Computed values

At the PBEsol level, monoclinic Ag2Au3Sn (C2/m, no. 12) ((001) plane strained biaxially by -2.4%) shows a near-Fermi-level density of states (DOS, window half-width ≈ 0.2 eV) of 0.213 states/eV per atom and a direction-averaged in-plane stress σip (positive for tension) of -6.339 GPa.
According to MACE-MPA-0 (machine-learned potential), NaLiBi2O6 (R3) has an elastic constant C44 of 9.09 GPa, a Poisson's ratio (Voigt–Reuss–Hill average) of 0.297, a polycrystalline longitudinal sound velocity of 3.374 km s⁻¹, an isotropic aggregate VS of 1.811 km s⁻¹ and a Debye temperature from elastic wave velocities of 248.5 K.
At the PBE level, cubic As4Cu4Sn (P-43m, no. 215) shows a V/N of 21 A^3/atom.
At the PBEsol level, cubic CuPt7 (Fm-3m, no. 225) (+1% strain along [110], no Poisson relaxation) shows an average distance from each atom to its closest neighbor of 2.746 Å, a min. Pt–1NN distance of 2.746 Å and a longest Pt–neighbour distance in the first coordination sphere of 2.774 Å.
At the r²SCAN+D3(BJ) level, trigonal ordered GaSe0.75S0.25 (P3m1, no. 156) shows a V/N of 24 A^3/atom.
According to PBE, monoclinic CoNa2O4Ru (C2/m, no. 12) has a V/N of 11 A^3/atom.
According to LDA, tetragonal N2TaV (P4/mmm, no. 123) (lattice parameters set to TaNbN2 values) has an average Fermi velocity of 4.587 10⁵ m/s.
At the PBE level, tetragonal CoRuSi2 (P4/mmm, no. 123) shows a near-Fermi-level density of states (DOS, window half-width ≈ 0.2 eV) of 0.451 states/eV per atom and an average Fermi velocity of 3.924 10⁵ m/s.
According to PBE, rhombohedral GaInO4Zn (R3m, no. 160) ((0001) plane strained biaxially by -1.5%) has an average electron effective mass of 0.19 m0. Measurements on unstrained GaInO4Zn (R-3m) find an electron mass of 0.2 m_e (Seebeck coefficient against carrier density).
At the PBE level, CsCl-type CaHg (Pm-3m) shows a lattice constant a of 3.801 Å, a mass density of 7.280 g cm⁻³ and an average distance from each atom to its closest neighbor of 3.291 Å. Measurements on CaHg (Pm-3m) find a = 3.75 Å (cubic).
At the r2SCAN level, orthorhombic Al2LuO6Y (Pmma, no. 51) (Pmma ordering, 33% unlike pairs) shows a ΔHf of -3.6 eV per atom.
At the SCAN level, Ca2SbI (P3m1) shows a ΔHf of -1.4 eV per atom.
At the WC level, tetragonal CaLiSb (P4/nmm, no. 129) shows a bulk modulus K of 39 GPa.
At the Tersoff (force field) level, orthorhombic ordered Ge0.25Si0.75 (Imm2, no. 44) ((010) plane strained biaxially by +0.5%) (remark: without LO-TO splitting) shows a highest Γ-point phonon frequency of 520 cm^-1. Experimentally, Ge0.25Si0.75 (diamond-type random alloy, Fd-3m) has a highest zone-centre phonon of 502 cm⁻¹ (film, 300 K, Raman scattering).
According to PBEsol, orthorhombic MgSiN2 (Pna21) (on the lattice of MnSiN2) has an average distance from each atom to its closest neighbor of 1.815 Å and a mean Mg-site bond distance (CN = 4) of 2.069 Å.
According to PBE, trigonal C3N5Nb6Zr2 (P3m1, no. 156) ((0001) plane strained biaxially by +3%) has a calculated band gap of 0.0 eV.
According to HSE06, trigonal Cd5S6Zn (P3m1, no. 156) ((0001) plane strained biaxially by +1%) has a calculated band gap of 2.4 eV.
According to PBEsol, tetragonal Cl4CrCs2 (I4/mmm, no. 139) ((001) plane strained biaxially by -1%) has a total DOS at the Fermi energy of 0.128 states/eV per atom, a spin polarization P close to the Fermi level of 100 %, a maximum local spin moment of 3.621 μ_B, a strain-induced change in total energy of 1.227 meV per atom and a direction-averaged in-plane stress σip (positive for tension) of -0.544 GPa.
At the HSE06 level, 2H-AlCuO2 (P6_3/mmc, no. 194) shows a calculated band gap of 3.5 eV.
According to PBE, monoclinic AgCo5Cu2 (Pm, no. 6) (+1.6% (100) biaxial strain, out-of-plane dimension fixed) (remark: doubtful) has a strain-induced change in total energy of 6.599 meV per atom.
At the PBEsol level, ε-NTa (P-62m, no. 189) shows a V/N of 11 A^3/atom. When it is measured, the volume is 11.34 Å³/atom (diffraction).
According to revTPSS, cubic AlNbRuTi (F-43m, no. 216) (at a pressure of 7.5 GPa) has a calculated band gap of 0.0 eV.
At the HSE06 level, CsPbClI2 (Pmmm) (at 3 GPa) shows a calculated lowest direct bandgap of 3.109 eV.
At the PBEsol level, hexagonal GeTe (P6_3mc, no. 186) shows a mass density of 5.067 g cm⁻³, an average distance from each atom to its closest neighbor of 2.798 Å, a lattice constant a of 5.012 Å, a cell parameter along the c axis of 6.033 Å and a shortest interatomic distance involving Ge of 2.798 Å. Experiment gives GeTe (R3m) a density of 6.14 g/cm³.
According to HSE06, rhombohedral ordered AlP0.4As0.6 (R3m, no. 160) has a calculated lowest direct bandgap of 2.869 eV.
According to LDA, a free-standing 2D crystal of GeO has an average electron effective mass of 0.56 m0.
At the PET-OMat-S (machine-learned potential) level, tetragonal AgZr2 (I4/mmm, no. 139) shows a lowest zone-center optical phonon frequency (negative if imaginary) of 111.0 cm^-1.
According to PBE0@PBE, willemite-II N4Si3 (I-43d, no. 220) (uniaxially strained by +1% along [001]) has a calculated band gap of 6.2 eV. Measurements on unstrained N4Si3 (amorphous) find a band gap of 5.0 eV (stoichiometric).
According to PBE, monoclinic AsCu2Mn2Sb (P2_1/m, no. 11) (uniaxially strained by -4.5% along [100]) has a net spin moment of 1.3 μB/atom.
According to PBEsol, Li2VO2 (C2/m) has a net spin moment of 0.0 μB/atom.
According to PBE+D3(BJ), trigonal ordered Hf0.5Zr0.5Cl3 (P312, no. 149) has a V/N of 24 A^3/atom.
At the rVV10 level, orthorhombic NaSSbTe (Pmm2, no. 25) shows a ΔHf of -0.5 eV per atom.